DFT results

Fe4Ni3 (-2 1 1) surface in P-1, no. 2; r²SCAN+rVV10; surface energy per unit area 2.62 J m⁻²
YTi4N5 (0 1 0) surface in Immm, no. 71; RPBE; RPBE adsorption energy of O -0.90 eV
CaGaN in P4/nmm, no. 129, neutral Ga vacancy (VGa); DFT (r2SCAN); vacancy-induced Δμ_tot 0.00 μ_B
Mo13Cr3 in Amm2, no. 38; DFT (r2SCAN); theoretical VBM–CBM gap 0.00 eV
Mn2Ru3Ga4 in P-3m1, no. 164; DFT (r2SCAN); largest atomic magnetic moment 3.60 μ_B; saturation magnetic polarisation Js 0.00 T; abs((N_↑ − N_↓)/(N_↑ + N_↓)) at EF 0.00 %; energy change from FM to the most stable non-FM ordering -142 meV per magnetic atom
La6Ir3Pt in P2_1/m, no. 11; DFT (r2SCAN); crystal density 9.13 g cm⁻³; energy relative to competing phases 3 meV per atom; energy of cohesion 5.90 eV/atom; density of states at the Fermi level 0.63 per eV per atom
ZnInGaS4 (1 0 0) surface in I-4, no. 82; r²SCAN+rVV10; surface energy per unit area 0.74 J m⁻²
LuPdGa2 in Cmcm, no. 63; r²SCAN+rVV10; net magnetization 0.00 μ_B/atom
EuAl12O19 in P6_3mc, no. 186; DFT (r2SCAN); bulk modulus B 207 GPa
rock-salt YAs in Fm-3m; DFT (r2SCAN); average volume per atom 24.7 Å³/atom; vs experimental value: volume 24.21 Å³/atom (diffraction)
RuBe3 (0 0 1) surface in I4/mmm, no. 139; DFT (r2SCAN); surface energy per unit area 2.54 J m⁻²
Cu2CdSnTeSe3 in Cm, no. 8; hybrid DFT (HSE06); theoretical VBM–CBM gap 0.56 eV
Fe3CoAl4 in P4/mmm, no. 123, double counting: fixed, kelvin: 600; r²SCAN+DMFT at 600 K with a fixed double counting; smaller of the magnetic-ion shares of the valence and conduction band edge states in DMFT, taken as 0 when no gap exists or a wide band sets it 0.00 %
In3AsS3 in Cm, (001) surface; DFT (r2SCAN) (remark: perhaps lowered by a distortion); surface energy per unit area 0.48 J m⁻²
Ba8IrO2 in C2/m, no. 12; DFT (r2SCAN); average volume per atom 50.0 Å³/atom
ordered Mg0.2Zn0.8S in P3m1, no. 156; r²SCAN+rVV10; ΔEf -1.10 eV/atom
TmPt7 in Fm-3m; DFT (r2SCAN); average volume per atom 16.0 Å³/atom
Be3N2 (beryllium nitride) in P6_3/mmc, no. 194; r²SCAN+rVV10; modulus of rigidity (G) 190 GPa; elastic modulus (E) 445 GPa
SbAs3Te6 (2 0 -1) surface in P2_1/m, no. 11; r²SCAN+rVV10; surface energy per unit area 0.32 J m⁻²
Sc2TeO6 (scandium tellurate) in P321, no. 150; r²SCAN+rVV10; net magnetization 0.00 μ_B/atom
Dy2CdTe4 in Fd-3m, no. 227; DFT (r2SCAN); lowest energy change on exchanging the positions of two dissimilar atoms 1.46 eV
Zr4CuO2 (1 3 0) surface in Cmcm, no. 63; DFT (r2SCAN); surface energy per unit area 1.62 J m⁻²
SrSiF6 (strontium hexafluorosilicate) in Fm-3m, no. 225, (1 0 0)-oriented surface; HSE06, as a correction to r²SCAN+rVV10 (remark: about 0.9 eV less on a face of like energy); HSE06-calculated ionization energy (IE) 10.73 eV; hybrid-functional (HSE06) electron affinity at the most stable facet 1.37 eV
K2Cu2SnTe4 in Fmm2, no. 42, neutral Te vacancy (VTe); r²SCAN+rVV10; vacancy-induced Δμ_tot 0.00 μ_B
Ti3N2 (0 1 0) surface in Immm, no. 71; DFT (r2SCAN); vacuum work function 3.40 eV
CuCdGaS3 in Cm, no. 8; DD-r²SCANH with spin-orbit coupling; DD-r2SCANH minimum direct gap minus fundamental gap 0.00 eV
Ca2VO3 (10-12) surface in P-3m1, no. 164; r²SCAN+U+rVV10; surface energy per unit area 1.10 J m⁻²
Sc7Ni3 in P63mc; DFT (r2SCAN); theoretical VBM–CBM gap 0.00 eV
GaGe2Sb in I-42d, no. 122; r²SCAN+rVV10; bulk modulus B 60 GPa
ScTe (scandium monotelluride) in P6_3/mmc, no. 194; r²SCAN+rVV10; ΔEf -1.34 eV/atom
BaMg3GeN4 in Cm, no. 8; a search for surface states (r²SCAN) (remark: a learned potential puts a cut that couldn't be used 0.33 J/m² lower); theoretical energy depth to which empty surface states extend into the bandgap 0.35 eV; theoretical energy by which filled surface states extend into the bandgap 0.30 eV
Ba5Ta4O15 in P-3m1, no. 164; G0W0 with spin-orbit coupling; theoretical VBM–CBM gap 4.98 eV; vs experimental value: band gap 3.9 eV (layered perovskite type, powder)